Within r²SCAN, the (10-10) surface of SrInSn (P63/mmc) (ending in 0.5 Sr (out of 2 Sr) over In (out of InSn), Sn (out of InSn), 1.5 Sr (out of 2 Sr) and InSn) is found to have a work function φ of 3.2 eV.
The (010) facet of RhSc2B6 (Pbam, orthorhombic) (terminated by B over B) was studied in r²SCAN, where its work function φ equals 5.1 eV.
The (100) facet of NiTeF2 (P2/c, monoclinic) (terminated by Te over F) was studied in r²SCAN+rVV10, where its work function φ equals 5.2 eV.
The (131) surface of ScNiSi3 (Cmmm) (ending in NiSi3 over 2 Sc) was studied in r²SCAN, where its work function φ equals 4.4 eV.
Within r²SCAN, the (10-11) facet of Ga5Ba6N (R-3c, rhombohedral) (terminated by Ga over Ba, BaGa (out of Ba2Ga) and Ba) is found to have a work function φ of 2.2 eV.
Within r²SCAN, the (110) surface of Mg2CoRh5B2 (P4/mbm) (ending in MgRh2 over B) is found to have a work function φ of 4.5 eV.
The (100) facet of AlW3 (Pm-3n, cubic) (terminated by W2Al over W) was studied in r²SCAN, where its work function φ equals 4.8 eV.
Within r²SCAN, the (111) facet of antiperovskite IrMn3N (terminated by N over Mn3Ir) is found to have a work function φ of 5.3 eV.
The (001) facet of CrScSr2AsO3 (P4/nmm, tetragonal) (terminated by O over Sr) was studied in r²SCAN, where its work function φ equals 2.8 eV.
Within r²SCAN, the (10-10) facet of Al2EuGe2 (P-3m1, trigonal) (terminated by half a layer of Eu over AlGe) is found to have a work function φ of 2.5 eV.
Within r²SCAN, the (110) facet of CsCl-type InPd (terminated by InPd over InPd) is found to have a work function φ of 4.5 eV.
The (0001) facet of Bi2MnEr6 (P-62m, hexagonal) (terminated by Er3Mn over Er3Bi2) was studied in r²SCAN+rVV10, where its work function φ equals 3.4 eV.
The (101) surface of TaSi2 (I4/mmm) (ending in Si over Ta) was studied in r²SCAN, where its work function φ equals 4.9 eV. When TaSi2 (P6422) is measured, the work function is 4.75 eV.
Within r²SCAN, the (010) facet of Al3Cu2La3 (Cmcm, orthorhombic) (terminated by La over 2 La) is found to have a work function φ of 2.6 eV.
Within r²SCAN, the (111) facet of cubic Laves phase Al2Eu (terminated by Eu over 3 Al) is found to have a work function φ of 1.7 eV.
The (10-10) facet of GaPtZr (P-62c, hexagonal) (terminated by half a layer of Ga over Zr) was studied in r²SCAN, where its work function φ equals 4.2 eV.
The (001) facet of FeBi2O6 (P42/mnm, tetragonal) (terminated by FeO2 over BiO2) was studied in r²SCAN, where its work function φ equals 6.7 eV.
Within r²SCAN, the (110) facet of FeTa2B2 (P4/mbm, tetragonal) (terminated by half a layer of B over Ta2B2) is found to have a work function φ of 4.8 eV.
Within r²SCAN, the (11-20) facet of MnZr6Te2 (P-62m, hexagonal) (terminated by Zr over 2 Zr) is found to have a work function φ of 3.4 eV.
Within r²SCAN, the (401) facet of Al8Mo3 (C2/m, monoclinic) (terminated by Al8Mo3 over Al8Mo3) is found to have a work function φ of 4.3 eV.
Within r²SCAN, the (10-11) facet of FeZr5Sb3 (P63/mcm, hexagonal) (terminated by Zr (out of ZrFe) over Sb, Zr, ZrSb, Zr, Sb, Zr, ZrFe, Sb, Zr, ZrSb, Zr, Sb, ZrFe, Zr, Sb, Zr, ZrSb, Zr, Sb, Zr, ZrFe and Sb) is found to have a work function φ of 3.6 eV.
Within r²SCAN, the (11-20) surface of BaIr2In9 (P6/mmm) (ending in half a plane of In over 2 In and BaIr2In3) is found to have a work function φ of 4.0 eV.
The (11-20) facet of Zr5Te6 (P-3m1, trigonal) (terminated by Zr over 2 Zr) was studied in r²SCAN+rVV10, where its work function φ equals 3.7 eV.
The (01-1) facet of GeV2O6 (P-1, triclinic) (terminated by half a layer of O over VO) was studied in r²SCAN, where its work function φ equals 6.0 eV.
The (101) facet of Pd7Fe (I4/mmm, tetragonal) (terminated by Pd over Fe) was studied in r²SCAN, where its work function φ equals 4.6 eV.
Within r²SCAN, the (105) facet of Sc5AsS4 (Immm, orthorhombic) (terminated by Sc5AsS4 over Sc5AsS4) is found to have a work function φ of 2.9 eV.
Within r²SCAN, the (100) facet of In5CoDy (P4/mmm, tetragonal) (terminated by DyCoIn2 over 3 In) is found to have a work function φ of 4.1 eV.
Within r²SCAN+rVV10, the (111) facet of NaCl-type LaTe (terminated by Te over La) is found to have a work function φ of 5.2 eV.
Within r²SCAN, the (111) facet of RhNi4Nb (F-43m, cubic) (terminated by 3 Ni over Nb) is found to have a work function φ of 4.8 eV.
Within r²SCAN, the (100) facet of AuNi4Tb (F-43m, cubic) (terminated by half a layer of Au over 2 Ni) is found to have a work function φ of 4.7 eV.
Within r²SCAN, the (110) facet of ZnIr4Sc3 (P4/mmm, tetragonal) (terminated by ZnIr4Sc3 over ZnIr4Sc3) is found to have a work function φ of 4.3 eV.
Within r²SCAN, the (0001) surface of alpha-MoB2 (P6/mmm) (ending in 2 B over Mo) is found to have a work function φ of 6.2 eV.